{"formula": "Cd2SSe", "sg": "R3m", "case": "neutral S-on-Se antisite, 28-atom cell, from the pure elements", "xc": "GGA-PBEsol", "energy of formation [eV]": -0.16}
{"formula": "(100)-oriented ZrHfSe4 surface", "sg": "#119", "case": "10.5 Å film", "xc": "GGA-PBE", "remark": "doubtful: it includes the strain energy of another functional's geometry", "specific surface energy [J/m²]": 0.16}
{"formula": "KCu4S3", "sg": "P4/mmm", "case": "Se substituting for S (4-fold site), 1 in 12", "xc": "GGA-PBEsol", "energy of substitution [eV]": 0.29}
{"formula": "InTa", "sg": "#221", "xc": "revPBE", "remark": "doubtful: it includes the strain energy of another functional's geometry", "ΔH_mix from the Im-3m end members Ta and In [meV/atom]": 589.4}
{"formula": "ferrite (elemental iron)", "case": "(111) surface, 4.9 Å film", "xc": "GGA-PBE", "extent of the slab's atomic coordinates along the surface normal [Å]": 3.868, "separation of the closest pair of atoms [Å]": 2.384}
{"formula": "AlFeBi2O6", "sg": "#146", "xc": "LAK", "calculated E_gap [eV]": 1.99}
{"formula": "CoNiGeSi", "sg": "Pmm2", "case": "(110) surface, 4.4 Å film", "xc": "LDA", "electronic DOS in a window of about ±0.2 eV centered on the Fermi energy [states/eV per atom]": 0.956}
{"formula": "zinc-blende tin monocarbide", "xc": "r²SCAN", "cell volume per atom [Å³ per atom]": 16.1}
{"formula": "Sn3Ca4Sr4Ge", "sg": "#6", "xc": "HSE06", "calculated E_gap [eV]": 0.65}
{"formula": "PtHfSi2", "sg": "#26", "xc": "GGA-PBEsol", "heat of formation [eV per atom]": -0.63}
{"formula": "GeSiO4", "sg": "#20", "case": "neutral Si antisite on the Ge site, 24-atom cell, from the pure elements", "xc": "AM05", "remark": "doubtful: it includes the strain energy of another functional's geometry", "energy of formation [eV]": -3.58}
{"formula": "Si4GeC3", "sg": "#215", "case": "Si-site Ga, 25% Ga", "xc": "GGA-PBE", "unit-cell parameter a [Å]": 4.733}
{"formula": "Si3C2Ge", "sg": "#156", "xc": "GGA-PBEsol", "calculated E_gap [eV]": 0.00}
{"formula": "Ga8Te3SeS4", "case": "two-dimensional (2D) nanosheet", "xc": "GGA-PBEsol", "mixing enthalpy ΔH_mix with respect to Ga2SeS and Ga2TeS in the same 2D structure [meV/atom]": 2.993}
{"formula": "CoCuSr4N4", "sg": "#12", "xc": "GGA-PBEsol", "cell volume per atom [Å³ per atom]": 17.6}
{"formula": "(100)-oriented AlGa2Sb3 surface", "sg": "#44", "case": "4.4 Å film", "xc": "HSEsol", "E_vac − E_CBM [eV]": 3.68}
{"formula": "(110)-oriented B19 CdMg surface", "case": "8.2 Å film", "xc": "LDA", "electronic DOS in a window of about ±0.2 eV centered on the Fermi energy [states/eV per atom]": 0.366}
{"formula": "HfZrCSi", "sg": "Pmc21", "xc": "MACE-MPA-0 (machine-learned potential)", "cell volume per atom [Å³ per atom]": 14.4}
{"formula": "PtNiGeSi", "sg": "P21/m", "case": "(010) surface, 3.5 Å film", "xc": "GGA-PBEsol", "remark": "doubtful", "E_vac − EF [eV]": 4.55}
{"formula": "strontium titanium trioxide", "sg": "#160", "experimental value": "SrTiO3 (Pm-3m): volume = 11.91 Å³/atom (diffraction)", "xc": "rigid-ion Morse (force field)", "remark": "doubtful: this method may have relaxed the cell to another structure than the given one", "cell volume per atom [Å³ per atom]": 12.1}
{"formula": "(11-20)-oriented hcp rhenium surface", "sg": "#194", "case": "5.5 Å film", "experimental value": "work function = 5.08 eV (single crystal, (11-20) face, clean surface, field emission)", "xc": "GGA-PBE", "E_vac − EF [eV]": 4.64}
{"formula": "alpha-germanium(II) selenide", "sg": "#62", "experimental value": "formation enthalpy = -50.3 kJ/mol (298.15 K, fluorine combustion calorimetry)", "xc": "PET-OMat-S (machine-learned potential)", "remark": "doubtful: it includes the strain energy of another functional's geometry", "heat of formation [eV per atom]": -0.22}
{"formula": "(100)-oriented CoLaSi surface", "sg": "#129", "case": "8.0 Å film", "xc": "r²SCAN", "electronic DOS in a window of about ±0.2 eV centered on the Fermi energy [states/eV per atom]": 0.464}
{"formula": "manganous bromide", "sg": "#12", "experimental value": "MnBr2 (CdI2 type, P-3m1): ordered moment = 5 μB (for Mn); MnBr2 (P-3m1): band gap = 4.4 eV (film, 1 layer, 1.7 K, scanning tunnelling spectroscopy)", "xc": "r2SCANh", "calculated largest spacing between adjacent energy levels near the Fermi level [eV]": 4.091, "calculated ε(lowest unoccupied) − ε(highest occupied) [eV]": 4.091, "largest local spin magnetic moment μ_spin [μB]": 4.547}
{"formula": "Ga4TeSe2S", "sg": "P3m1", "xc": "LDA", "calculated largest spacing between adjacent energy levels near the Fermi level [eV]": 0.280, "calculated ε(lowest unoccupied) − ε(highest occupied) [eV]": 0.280}
{"formula": "ZnMgSn6O8", "case": "two-dimensional (2D) nanosheet", "xc": "r²SCAN", "remark": "doubtful", "ionization potential (IP) [eV]": 5.10}
{"formula": "CrSBr", "sg": "Pmmn", "experimental value": "ordered moment = 3.09 μB (orthorhombic FeOCl-type, for Cr, 1.8 K, neutron powder diffraction)", "xc": "rVV10", "largest local spin magnetic moment μ_spin [μB]": 2.695}
{"formula": "Hg2Y2Cs2Se3S3", "sg": "#8", "xc": "PBE0@PBE", "calculated E_gap [eV]": 3.21}
{"formula": "In5P2Sb3", "sg": "#44", "xc": "LDA", "remark": "doubtful: it includes the strain energy of another functional's geometry", "heat of formation [eV per atom]": -0.12}
{"formula": "NiAs2", "sg": "Fm-3m", "case": "(111) surface, 13.4 Å film", "xc": "PW91", "electronic DOS in a window of about ±0.2 eV centered on the Fermi energy [states/eV per atom]": 0.459}
{"formula": "half-Heusler RuTaSb", "case": "neutral Sb antisite on the Ta site, 24-atom cell, from the pure elements", "xc": "SevenNet-l3i5 (machine-learned potential)", "energy of formation [eV]": 1.14}
{"formula": "Na3LiAl4O8", "sg": "C2", "xc": "GGA-PBEsol", "average distance d_avg from Li to the 4 nearest atoms [Å]": 2.129, "average distance d_avg from Na to the 4 nearest atoms [Å]": 2.303}